Computed values

B3 BeTe | revTPSS | lattice constant a 5.652 Å; vs experiment: a = 5.627 Å (B3)
CuSe3Br (Pmna) | DFT (PBE) | lattice constant a 14.487 Å | lattice constant b 5.137 Å | lattice constant c 7.528 Å; vs experiment: a = 14.363, b = 4.488, c = 7.696 Å (diffraction, on the paper's own axes)
D022 Al3V | optB86b-vdW | lattice constant a 3.754 Å | lattice constant c 8.283 Å; vs experiment: a = 3.78, c = 8.322 Å (tetragonal)
Bi3CsSe5 (Pnma, No. 62) | r²SCAN+rVV10 | lattice constant a 22.584 Å | lattice constant b 4.148 Å | lattice constant c 12.421 Å; vs experiment: a = 22.74, b = 4.171, c = 12.472 Å (293 K, diffraction, on the paper's own axes)
AsCV2 MAX phase | PBE+U | lattice constant a 3.134 Å | lattice constant c 11.787 Å; vs experiment: a = 3.111, c = 11.39 Å (293 K, powder XRD)
m-HfO2 | MS2 | lattice constant a 5.093 Å | lattice constant b 5.179 Å | lattice constant c 5.264 Å | cell angle β 99.61 degrees; vs experiment: a = 5.116, b = 5.172, c = 5.295 Å (on the paper's own axes)
AgTe (Pnma) | BLYP (remark: it relaxed far from the starting structure) | lattice constant a 24.118 Å | lattice constant b 9.082 Å | lattice constant c 5.011 Å; vs experiment: a = 20.1, b = 8.882, c = 4.614 Å (diffraction, on the paper's own axes)
211 MAX phase AlCV2 | hybrid DFT (HSE06) | lattice constant a 2.874 Å | lattice constant c 12.992 Å; vs experiment: a = 2.914, c = 13.19 Å (211 MAX phase)
trirutile-type MgO6Ta2 | BLYP | lattice constant a 4.811 Å | lattice constant c 9.316 Å; vs experiment: a = 4.713, c = 9.187 Å (trirutile)
hcp Hf | optB88-vdW | lattice constant a 3.181 Å | lattice constant c 5.034 Å; vs experiment: a = 3.195, c = 5.051 Å
rutile F2Zn | rev-vdW-DF2 | lattice constant a 4.747 Å | lattice constant c 3.161 Å; vs experiment: a = 4.704, c = 3.134 Å (293 K, diffraction)
B6Gd (Pm-3m, No. 221) | r²SCAN+D4 | lattice constant a 4.088 Å; vs experiment: a = 4.13 Å (CaB6 type (D21))